Calculated properties

formula	space group	method	result	measured
RuAs4	P21/c	r2SCAN	calculated band gap 0.3 eV	-
Zr3C	Immm	r2SCAN	states at the Fermi level per eV per atom of its element (Zr 4d) 0.88; states at the Fermi level per eV per atom of its element (C 2p) 0.15	-
GaIr5Mg2B2	P4/mbm	r2SCAN	states at Fermi level with spin-orbit coupling 0.22 per eV per atom	-
Cu3AgK2F12	Cm	r2SCAN	net moment 0.0 μB per atom	-
RhPt2Al4	R-3m	r2SCAN	permittivity at 633 nm (ε1) -1.2; permittivity at 633 nm (ε2) 24	-
bonshtedtite (sodium iron carbonophosphate)	-	HSE06	calculated band gap 4.0 eV	-
Ga4Co4Y3	I-43m	r2SCAN	elastic constant (C11) 147 GPa; elastic constant (C12) 63.7 GPa; elastic constant (C44) 36.2 GPa	-
Fe2As3S	Pm	r2SCAN	resistivity times mean free path along worst axis 146 ×10⁻¹⁶ Ω m²; spin polarisation of current -1 %	-
Pa3LiK2S8	Cm	r2SCAN+rVV10	net spin moment (with spin-orbit coupling) 1.78 μB per formula unit	-
CdCu2SiS4	I-42m	r2SCAN	shear modulus 31.2 GPa; Young's modulus 83.0 GPa; Poisson ratio 0.33; density 4.31 g/cm³; hydrostatic bulk modulus 81.3 GPa; universal anisotropy index 0.80	CdCu2SiS4 (low-temperature, orthorhombic, Pmn21): density 4.2621 g/cm³ (X-ray density)
AgFeCaP	P4/nmm	r2SCAN with spin–orbit coupling	magnetic anisotropy constant 0.32 MJ/m³; magnetic anisotropy energy 0.15 meV per magnetic atom	-
Rh3PrB	Pm-3m	r2SCAN	plasma frequency 3.70 eV; rms Fermi velocity 3.83 ×10⁵ m/s; resistivity times mean free path 16.7 ×10⁻¹⁶ Ω m²; spin polarisation of current -30 %	-
PtPdCoV	I-4m2	r2SCAN	absorption of a small sphere in water (400 to 700 nm) 9.8 μm²/μm³; absorption of a small sphere in water (700 to 1350 nm) 2.8 μm²/μm³	-
CsTi2Cl7	P2/c	HSE06	sizes of the largest moments within atomic spheres (Ti) 0.79 μB	-
MnSb2O6 (manganese antimonate)	P42/mnm	r2SCAN+U	net moment 0.0 μB per atom	MnSb2O6 (trigonal chiral layered, P321): saturation moment per atom 0.5444 μB (powder, in a saturating field, 2.4 K, pulsed-field magnetisation)
CrTiC	P-62m	r2SCAN	plasma frequency 2.07 eV; rms Fermi velocity 2.82 ×10⁵ m/s; resistivity times mean free path 34.6 ×10⁻¹⁶ Ω m²; lowest plasma frequency 2.04 eV; highest plasma frequency 2.14 eV; resistivity times mean free path along best axis 33.2 ×10⁻¹⁶ Ω m²	-
RhTa2Se6	C2/m	r2SCAN+rVV10	plasma frequency 2.48 eV; rms Fermi velocity 4.31 ×10⁵ m/s; resistivity times mean free path 36.6 ×10⁻¹⁶ Ω m²; lowest plasma frequency 0.51 eV; highest plasma frequency 4.14 eV; resistivity times mean free path along best axis 13.6 ×10⁻¹⁶ Ω m²	-
PtMnTi2	Fm-3m	r2SCAN	states at Fermi level with spin-orbit coupling 0.95 per eV per atom; cohesive energy with spin-orbit coupling 4.96 eV/atom	-
Mo3W4Ta	Pmmm	r2SCAN	unscreened plasma energy of free electrons 6.97 eV; lowest plasmon 15.48 eV; plasmonic quality −ε1/ε2 at 633 nm 0.01; sunlight absorbed by an opaque piece 36 %; daylight through a 10 nm film 17 %; width of hyperbolic range 0.00 eV	-
Hf2Ni2GaSb	I-42d	r2SCAN	hole mass (in the ab plane) 0.84 m_e; hole mass (along c) 0.87 m_e	-
SnPdRhMn	I-4m2	r2SCAN	plasma frequency 3.97 eV; rms Fermi velocity 5.14 ×10⁵ m/s; resistivity times mean free path 16.7 ×10⁻¹⁶ Ω m²; lowest plasma frequency 2.53 eV; highest plasma frequency 4.52 eV; resistivity times mean free path along best axis 13.2 ×10⁻¹⁶ Ω m²	-
EuCa3I8	R-3m	r2SCAN+rVV10	magnetisation 0.16 T	-
C10H24Mn2O14	P-1	r2SCAN+rVV10	gap slope with pressure -186 meV/GPa; calculated gap slope with log volume 3.70 eV; calculated least direct gap slope with log volume 3.71 eV; log moment slope with log volume 0.01; hydrostatic bulk modulus 19.9 GPa	-
CuNiLaSi2	I-4m2	r2SCAN	field gradient Vzz (La) 0.97 ×10²¹ V/m²; field gradient's asymmetry (La) 0.00; quadrupole coupling size (La) 4.84 MHz; highest NQR line (La) 1.04 MHz; field gradient Vzz (Ni) -0.27 ×10²¹ V/m²; field gradient's asymmetry (Ni) 0.00	-